| formula | symmetry | system | observed | method | remark | result |
|---|---|---|---|---|---|---|
| orthorhombic Hg2Mg2Se3Te | Fmm2, #42 | - | - | r2SCAN | - | direction-averaged hole mass mh (harmonic mean) 0.263 mₑ; largest normal-mode wavenumber at the simulation cell's Brillouin-zone center 277.1 cm^-1; enthalpy of mixing ΔH_mix from the P-4m2 end members MgHgTe2 and MgHgSe2 7.515 meV per atom |
| rhombohedral CoLa2Si | R3m, #160 | - | - | HSE06 | - | cell volume per atom 29 Å^3/atom |
| trigonal GeSn | P-3m1, #164 | under 4 GPa pressure | - | r2SCAN | - | wavenumber of the lowest-lying optical phonon at the Brillouin zone centre (negative if imaginary) 30.55 cm^-1 |
| triclinic GaInSe3TeZn | P1, #1 | - | - | PET-OMAD-S+D3(BJ) (machine-learned potential) | - | Hill shear modulus 21.76 GPa; Hill Young's modulus EH 55.23 GPa; Poisson's ratio νH in the Hill approximation 0.269; longitudinal acoustic velocity (polycrystalline average) 3.471 km s⁻¹; polycrystalline shear wave velocity 1.952 km s⁻¹; Debye temperature (elastic) 219.6 K |
| orthorhombic ISbZn | Cmcm, #63 | - | - | rVV10 | - | cell volume per atom 35 Å^3/atom |
| cubic perovskite BaFeO3 | - | - | saturation moment per atom = 0.7 μB (cubic perovskite, powder, in a saturating field, magnetisation) | sX-LDA | - | magnetic moment 0.8 Bohr magnetons per atom |
| orthorhombic H2INaS | Pmma, #51 | - | - | HSE06 | - | me* 0.35 mₑ |
| C54-titanium disilicide | - | [001] axis strained uniaxially by +1.2% | - | SCAN+rVV10 | - | DOS within ~0.2 eV of EF 0.355 states/eV per atom; tension-positive uniaxial stress 4.354 GPa |
| LiZrPdAl | F-43m | - | - | PBE0 | - | computed bandgap 1.7 eV |
| CsAt | Pm-3m | - | - | PBEsol | - | largest normal-mode wavenumber at the simulation cell's Brillouin-zone center 58.24 cm^-1 |
| ScCo2Sn | Fm-3m | at 15 GPa | ScCo2Sn (Fm-3m) at ambient pressure: ordered moment = 0.55 μB (for Co, magnetization at 5 K) | LDA | - | DOS within ~0.2 eV of EF 0.556 states/eV per atom; mean carrier speed at the Fermi energy 3.171 10⁵ m/s; spin polarization P close to the Fermi level 29.83 %; maximum atom-resolved spin moment 0.524 Bohr magnetons |
| alpha-ThSi2-type lanthanum digermanide | - | - | - | MS2 | - | DOS within ~0.2 eV of EF 0.371 states/eV per atom |
| triclinic RbScSeTe | P1, #1 | - | - | PET-MAD-S 1.6 (machine-learned potential) | - | heat of formation -1.7 eV atom⁻¹ |
| AlB2P2As | I-4m2 | -1.5% biaxial strain in the (100) plane | - | TASK | - | computed minimum direct energy gap 0.924 eV |
| monoclinic indium oxyfluoride (InOF) | P21/c, #14 | - | - | r2SCAN+D4 | doubtful | heat of formation -2.3 eV atom⁻¹ |
| BeAuVO4 | I-4 | - | - | LDA | doubtful | direction-averaged hole mass mh (harmonic mean) 1.850 mₑ |